Calculated properties

Q: What does GGA-PBEsol give for NiCu2 [Immm]?
A: The average volume per atom is 11 Å³ per atom.

Task: estimate the GGA-PBE result for PdPtSi2 [Pmn21, No. 31] (at 6 GPa).
Answer: average volume per atom 15 Å³ per atom

Q: What does r²SCAN+rVV10 give for AlGa2As3 [P3m1, No. 156] (-1.5% biaxial strain in the (0001) plane)?
A: The average volume per atom is 22 Å³ per atom.

Experiment gives PdFe3 (Pm-3m) a volume of 13.91 Å³/atom (diffraction).
Task: estimate the GGA-PBEsol result for L12 PdFe3.
Answer: average volume per atom 12 Å³ per atom

Q: What does PET-OMat-S+D3(BJ) (machine-learned potential) give for ordered W0.5Mo0.5SSe [P-6m2, No. 187] (+1% uniaxial strain along [1-100])?
A: The average volume per atom is 19 Å³ per atom.

Task: estimate the vdW-DF-C09 result for InBAsSb [R3m, No. 160].
Answer: average volume per atom 21 Å³ per atom

In experiments on unstrained Fe2TiO5 (Cmcm), the volume is 11.32 Å³/atom (diffraction).
Task: estimate the CHGNet 0.3.0 (machine-learned potential) result for Fe2TiO5 [Cmcm] (-1.5% biaxial strain in the (100) plane).
Answer: average volume per atom 12 Å³ per atom

When unstrained Ag3Sb (Pmmn) is measured, the volume is 19.03 Å³/atom (diffraction).
Task: estimate the CHGNet 0.3.0 (machine-learned potential) result for Ag3Sb [Pmmn] (+1% biaxial strain in the (010) plane).
Answer: average volume per atom 20 Å³ per atom

Task: estimate the GGA-PBEsol result for Sc3YIn4N8 [P3m1, No. 156].
Answer: average volume per atom 15 Å³ per atom

Q: What does GGA-PBE give for Ga9Co3Mg2 [Cmcm, No. 63]?
A: The average volume per atom is 15 Å³ per atom.

Task: estimate the GGA-PBEsol result for BC2N [P2221, No. 17].
Answer: average volume per atom 6 Å³ per atom

Task: estimate the GFN1-xTB (tight binding) result for CuPt-ordered InP0.5As0.5.
Answer: average volume per atom 27 Å³ per atom